Calculated properties

compound & symmetry & system & theory & remark & result & measured \\
\hline
Si$_{2}$N$_{2}$O & Cmc2$_{1}$, orthorhombic & vanadium-on-Si substitution, 1 in 16 & TPSS & - & net magnetic moment of the simulation cell (spin only) 1 μB; highest spin moment of any atom 0.916 μB & - \\
Mg$_{4}$FeRh$_{5}$(101) surface & P4/mmm, tetragonal & 6.0 Å film & HSE06 hybrid DFT & doubtful & E$_{vac}$ − E$_{F}$ 3.6 eV & - \\
φ-AgIn$_{2}$ & - & Ni-on-In substitution, 1 in 16 & r2SCAN+rVV10 & - & near-Fermi-level density of states (DOS, window half-width ≈ 0.4 eV) 0.380 states/eV per atom & - \\
FeB4 & P63/mmc & (10-10) surface, 4.9 Å film & DFT (PBEsol) & - & near-Fermi-level density of states (DOS, window half-width ≈ 0.2 eV) 0.379 states/eV per atom; spin polarisation in the vicinity of the Fermi level -24.09 %; highest spin moment of any atom 0.850 μB & - \\
Mg$_{2}$AlGa$_{3}$S$_{4}$Se$_{4}$ & P1, triclinic & - & r2SCAN meta-GGA & doubtful & hole effective mass m$_{h}$* harmonically averaged over directions 1.128 m₀ & - \\
β-Mn-type Mo$_{3}$Al$_{2}$C & - & Ge-on-C substitution, 1 in 4 & DFT (PBEsol) & - & substitution energy 2.0 eV & - \\
rutile MoO$_{2}$ & P4$_{2}$/mnm, tetragonal & - & DFT (PBEsol) & - & near-Fermi-level density of states (DOS, window half-width ≈ 0.2 eV) 0.321 states/eV per atom & - \\
FeCo4 & I4/m & (101) surface, 7.6 Å film & HSE06 hybrid DFT & - & magnetic moment per atom 2.2 μB per atom & - \\
BaCaAg$_{2}$Zn$_{2}$ & C2/m, monoclinic & Mg-on-Ca substitution, 1 in 4 & r2SCAN+SOC & - & near-Fermi-level density of states (DOS, window half-width ≈ 0.4 eV) 0.564 states/eV per atom & - \\
Ca$_{5}$Ga$_{2}$Al & Fmmm, orthorhombic & neutral missing Ca atom (8-fold site), 32-atom cell, from the pure elements & r2SCAN+SOC & doubtful: it includes the strain energy of another functional's geometry & ΔE$_{f}$ 2.2 eV & - \\
InGa$_{4}$AsSb$_{4}$(010) surface & Cm, monoclinic & 6.5 Å film & HISS & doubtful: it includes the strain energy of another functional's geometry & E$_{surf}$ 0.6 J m⁻² & - \\
Cu3Au-type MnPd$_{3}$ & - & - & MVS & doubtful & Fermi-surface average of v$_{F}$ 3.645 10⁵ m/s & - \\
BaSrGe$_{3}$(001) surface & Cmcm, orthorhombic & 8.4 Å film & HSE06 hybrid DFT & doubtful: it includes the strain energy of another functional's geometry & E$_{surf}$ 0.5 J m⁻² & - \\
La$_{2}$Rh$_{2}$Au(110) surface & Cmmm, orthorhombic & 3.8 Å film & HISS & doubtful: it includes the strain energy of another functional's geometry & E$_{surf}$ 1.0 J m⁻² & - \\
Ca3Ga4Al2 & C2/m & neutral Ga vacancy (4-fold site), 27-atom cell, from the pure elements & DFT-LDA & doubtful: it includes the strain energy of another functional's geometry & ΔE$_{f}$ 1.6 eV & - \\
FePt$_{3}$Cu$_{2}$(010) surface & Cmmm, orthorhombic & 17.5 Å film & PET-OMat-S (machine-learned potential) & - & E$_{surf}$ 1.9 J m⁻² & - \\
BaSrPdAg & F-43m, cubic & neutral missing Ba atom, 32-atom cell & r2SCAN meta-GGA & - & near-Fermi-level density of states (DOS, window half-width ≈ 0.4 eV) 0.456 states/eV per atom & - \\
ZrCd & P4/nmm & (110) surface, 4.3 Å film & v2-sregTM & - & E$_{vac}$ − E$_{F}$ 3.8 eV & - \\
Sc4CSe3 & Cmmm & - & PET-MAD-S 1.6 (machine-learned potential) & - & atomic volume 19 Å³/atom & - \\
TaN(110) surface & I4$_{1}$md, tetragonal & 17.4 Å film & DFT-LDA & doubtful: it includes the strain energy of another functional's geometry & E$_{surf}$ 3.5 J m⁻² & - \\
IrF$_{3}$(11-20) surface & R-3c, rhombohedral & 12.4 Å film & DFT (PBEsol) & - & ionization potential 6.8 eV & - \\
TiMo$_{3}$(010) surface & Immm, orthorhombic & 4.4 Å film & DFT-LDA & - & E$_{vac}$ − E$_{F}$ 4.9 eV & - \\
Sc$_{3}$In$_{2}$Al & P4/mmm, tetragonal & neutral missing Al atom, 24-atom cell, from the pure elements & DFT (PBEsol) & - & ΔE$_{f}$ 2.2 eV & - \\
X1-Lu$_{2}$SiO$_{5}$ & - & Se-on-Si substitution, 1 in 4 & TM & - & calculated largest spacing between adjacent energy levels near the Fermi level 3.263 eV; calculated gap between the highest occupied and lowest unoccupied levels 3.263 eV & undoped Lu2SiO5 (C2/c): optical gap = 6.6 eV (8 K) \\